Calculated properties

DFT-HSE06 gives Mg2Cd3TeS4 (I-4m2) a calculated E_gap of 1.73 eV.
DFT-HSE06 predicts that Ba2YInTe5 (Cmc21) has a calculated E_gap of 1.47 eV. When it is measured, the band gap is 1.36 eV (powder, diffuse reflectance).
DFT-HSE06 gives Hf2AgN (P6_3/mmc) a calculated E_gap of 0.00 eV.
DD-r²SCANH with spin-orbit coupling predicts that Ba3Lu2O5Te (P4/mmm) has a calculated E_gap of 3.46 eV.
DD-RSH-CAM with spin-orbit coupling predicts that BaZnGeSe4 (Ama2) has a calculated E_gap of 2.98 eV. Measurements on BaZnGeSe4 (Ama2) find a band gap of 2.46 eV (powder).
DFT-HSE06 predicts that Mg2Al3CrS8 (R-3m) has a calculated E_gap of 3.05 eV.
DFT-HSE06 predicts that 1T-HfS2 (P-3m1) has a calculated E_gap of 1.94 eV. Measurements on HfS2 (P-3m1) find a band gap of 1.96 eV (indirect).
r²SCAN+rVV10 predicts that Ba2BiInO6 (Fm-3m) has a calculated E_gap of 0.18 eV.